First-principles data

- MgZnO2 (space group Pmn21), +1.6% biaxial strain in the (001) plane: LDA calculated band gap 1.74 eV [experiment: Mg0.5Zn0.5O (alloy): band gap = 4.5 eV (film)]
- Sn2GeSi (space group Pm), -3% uniaxial strain along [001]: LDA energy relative to the unstrained cell 8.289 meV/atom, uniaxial stress, positive in tension -3.238 GPa
- Lu₆AuCd (space group Pm3̄), pressure: 6 GPa: PET-OMat-S (machine-learned potential) volume 23.6 Å³/atom
- WC-type molybdenum mononitride (space group P6̄m2), -1% uniaxial deformation along [11̄00]: AM05 density of states within about 0.2 eV of the Fermi level 0.530 states/eV per atom, mean Fermi velocity 6.448 10⁵ m/s
- ordered InP₀.₅Sb₀.₅ (space group R3m), pressure: 8 GPa: rSCAN (remark: doubtful) density of states within about 0.2 eV of the Fermi level 0.017 states/eV per atom
- Hf₂GeO₆ (space group Immm): GGA-PBEsol (remark: without LO-TO splitting) highest zone-center phonon 667 cm-1
- Bi₂Te₂Se (space group R3̄m), -4.5% equibiaxial strain in (0001), other strain components zero: LDA lowest optical phonon at the zone centre (negative if imaginary) 50.09 cm⁻¹
- BeZnSnGeP₄ (space group I4̄), +1.5% shear, axes [001] and [110]: GGA-PBEsol hole mass (harmonic mean over directions) 0.225 m_e, energy relative to the unstrained cell 0.878 meV/atom, shear stress 0.961 GPa
- ordered Hf₀.₇₅Zr₀.₂₅Se₂ (space group I4̄2m): SevenNet-l3i5 (machine-learned potential) formation energy -1.07 eV/atom
- KMgLuN₂ (space group P4̄m2), pressure: 3 GPa: WC hole mass (harmonic mean over directions) 1.925 m_e
- Ti₄NbN₅ (space group I4/m), -1.5% biaxial strain parallel to (001): GGA-PBE (remark: doubtful: the k-mesh, or the interpolation on it, may be too coarse) density of states within about 0.2 eV of the Fermi level 0.383 states/eV per atom
- ScNbP2 (space group Pmc21): MACE-MPA-0 (machine-learned potential) elastic Debye temperature 433.4 K
- Cu₃Al₅ (space group Pm), -2.4% biaxial strain parallel to (001): GGA-PBE lattice constant a 4.469 Å, lattice constant b 2.726 Å, lattice constant c 9.482 Å, density 4.763 g/cm³, mean distance to the nearest neighbour 2.606 Å, shortest distance from Al to its first shell of neighbours 2.587 Å
- ordered Cd₀.₅Zn₀.₅S (space group P4̄m2): PBEsol+U calculated smallest direct gap 1.543 eV
- Mo₂PtSe₂Te₄ (space group P3m1): rev-vdW-DF2 density of states within about 0.2 eV of the Fermi level 0.456 states/eV per atom
- rock-salt zinc oxide (space group Fm3̄m), +0.5% biaxial strain parallel to (001): GGA-PBEsol lowest optical phonon at the zone centre (negative if imaginary) 217.9 cm⁻¹
- ordered In₀.₅Ga₀.₅P (space group P3m1): GGA-PBEsol (remark: without LO-TO splitting) highest zone-center phonon 353 cm-1 [experiment: In0.5Ga0.5P (alloy, F-43m): highest zone-centre phonon = 372 cm⁻¹ (infrared transmission)]
- lutetium niobate (LuNbO₄) (space group Cmmm): r²SCAN formation energy -3.34 eV/atom
- NiCu2 (space group Fm-3m): r²SCAN volume 13.2 Å³/atom
- CuBC (space group P6̄m2): GGA-PBE density 5.580 g/cm³, mean distance to the nearest neighbour 1.897 Å, lattice constant a 2.731 Å, lattice constant c 3.981 Å, mean distance from the Cu site to its 12 nearest neighbours 2.539 Å
- ordered In₀.₇₅Ga₀.₂₅N (space group Pm), +2% equibiaxial strain in (010), other strain components zero: GGA-PBEsol energy relative to the unstrained cell 11.05 meV/atom, mean in-plane stress, positive in tension 6.185 GPa
- CsCl-type PdLi, +2% equibiaxial strain in (001), other strain components zero: PET-OMAD-S (machine-learned potential) lowest optical phonon at the zone centre (negative if imaginary) 363.9 cm⁻¹
- CdZn₆Se₃Te₄ (space group R3m), +3% biaxial strain parallel to (0001): Stillinger-Weber (force field) volume 27.4 Å³/atom
- TiSnSi₂O₈ (space group Immm): SevenNet-0 (machine-learned potential) volume 9.7 Å³/atom